Q: What does GGA-PBEsol give for Hf2ZrC2N (P-3m1)?
A: The electronic DOS in a window of about ±0.2 eV centered on the Fermi energy is 0.165 states/eV per atom.

Q: What does LDA give for Pt3Al (Pm-3m)?
A: The electronic DOS in a window of about ±0.2 eV centered on the Fermi energy is 0.672 states/eV per atom and the average Fermi velocity is 3.851 10⁵ m/s.

Q: What does r²SCAN give for the (100) surface of MgGa5 (C2/m) (9.1 Å film) (remark: doubtful)?
A: The electronic DOS in a window of about ±0.2 eV centered on the Fermi energy is 0.284 states/eV per atom.

Q: What does GGA-PBEsol give for CaAg$_{2}$Sn(100) surface (Pmmn) (film 12.2 angstroms in thickness)?
A: The electronic DOS in a window of about ±0.2 eV centered on the Fermi energy is 0.369 states/eV per atom.

Task: estimate the r²SCAN+SOC result for BaCuGe$_{3}$(100) surface (I4mm) (film 4.5 angstroms in thickness).
Answer: electronic DOS in a window of about ±0.2 eV centered on the Fermi energy 0.570 states/eV per atom

Task: estimate the HSE result for the (11-20) surface of Mo2GaC (R3m) (9.0 Å film).
Answer: electronic DOS in a window of about ±0.2 eV centered on the Fermi energy 0.496 states/eV per atom

Q: What does GGA-PBEsol give for the (10-10) surface of Mg3Y3Au2Cu (P-62m) (19.6 Å film)?
A: The electronic DOS in a window of about ±0.2 eV centered on the Fermi energy is 0.839 states/eV per atom.

Q: What does HSE12 give for IrRh$_{2}$Al$_{3}$ (P4/mmm)?
A: The electronic DOS in a window of about ±0.2 eV centered on the Fermi energy is 0.145 states/eV per atom.

Task: estimate the HSE result for the (100) surface of Sc2Cu2Zn3 (C2/m) (8.3 Å film).
Answer: electronic DOS in a window of about ±0.2 eV centered on the Fermi energy 0.492 states/eV per atom

Task: estimate the GGA-PBEsol result for tetragonal dichromium boride(101) surface (film 6.5 angstroms in thickness).
Answer: electronic DOS in a window of about ±0.2 eV centered on the Fermi energy 0.976 states/eV per atom

Q: What does r²SCAN give for hcp barium metal(0001) surface (film 10.7 angstroms in thickness)?
A: The electronic DOS in a window of about ±0.2 eV centered on the Fermi energy is 2.126 states/eV per atom.

Task: estimate the r²SCAN+SOC result for YZr$_{4}$Ru$_{5}$ (P4/mmm).
Answer: electronic DOS in a window of about ±0.2 eV centered on the Fermi energy 0.263 states/eV per atom

Q: What does HSE give for HfPt$_{2}$Au(110) surface (P4/mmm) (film 12.2 angstroms in thickness)?
A: The electronic DOS in a window of about ±0.2 eV centered on the Fermi energy is 0.281 states/eV per atom.

Q: What does HSE give for Ti$_{5}$Ru$_{6}$Al(001) surface (Immm) (film 6.4 angstroms in thickness)?
A: The electronic DOS in a window of about ±0.2 eV centered on the Fermi energy is 0.422 states/eV per atom.

Task: estimate the rev-vdW-DF2 result for NbMo$_{2}$S$_{5}$Se (Cm).
Answer: electronic DOS in a window of about ±0.2 eV centered on the Fermi energy 0.347 states/eV per atom

Task: estimate the r²SCAN-L result for a (100)-oriented slab of Au$_{4}$Cu$_{5}$Zn (approximately 13 Å thick, indexed in the ordered unit cell, with Hg on the outermost Au sites) (remark: doubtful).
Answer: electronic DOS in a window of about ±0.2 eV centered on the Fermi energy 0.259 states/eV per atom

Q: What does r²SCAN give for Zr$_{4}$Ag(110) surface (I4/m) (film 5.0 angstroms in thickness)?
A: The electronic DOS in a window of about ±0.2 eV centered on the Fermi energy is 1.462 states/eV per atom.

Q: What does r²SCAN-L give for a (11-20) film of SrNiSi2 (about 10 Å thick (on the ordered crystal's own axes)) (remark: doubtful)?
A: The electronic DOS in a window of about ±0.2 eV centered on the Fermi energy is 0.484 states/eV per atom.

Q: What does r²SCAN give for the (100) surface of MnGe2 (I4/mcm) (11.7 Å film)?
A: The electronic DOS in a window of about ±0.2 eV centered on the Fermi energy is 0.466 states/eV per atom, the spin polarization near E$_{F}$ is -18.49 % and the maximum atom-resolved spin moment is 3.649 μ_B.

Q: What does r²SCAN give for MnCo$_{3}$ (I4/mmm)?
A: The electronic DOS in a window of about ±0.2 eV centered on the Fermi energy is 0.834 states/eV per atom, the spin polarization near E$_{F}$ is -39.67 % and the maximum atom-resolved spin moment is 3.162 μ_B.
In experiments on Co0.75Mn0.25 (alloy, Fm-3m), the ordered moment is 0.6 μB (for Co, average moment).

Task: estimate the r²SCAN result for the (110) surface of Zr3ZnO (Cmcm) (6.5 Å film).
Answer: electronic DOS in a window of about ±0.2 eV centered on the Fermi energy 1.035 states/eV per atom

Task: estimate the r²SCAN result for EuGe2-type barium silicide.
Answer: electronic DOS in a window of about ±0.2 eV centered on the Fermi energy 0.277 states/eV per atom and average Fermi velocity 5.694 10⁵ m/s

Q: What does BEEF-vdW give for Pt$_{7}$Ni$_{4}$(100) surface (P$\bar{1}$) (film 4.5 angstroms in thickness)?
A: The electronic DOS in a window of about ±0.2 eV centered on the Fermi energy is 1.778 states/eV per atom, the spin polarization near E$_{F}$ is -40.70 % and the maximum atom-resolved spin moment is 0.808 μ_B.

Q: What does r²SCAN+SOC give for the (001) surface of CsF2 (I4/mmm) (7.1 Å film)?
A: The electronic DOS in a window of about ±0.2 eV centered on the Fermi energy is 1.871 states/eV per atom.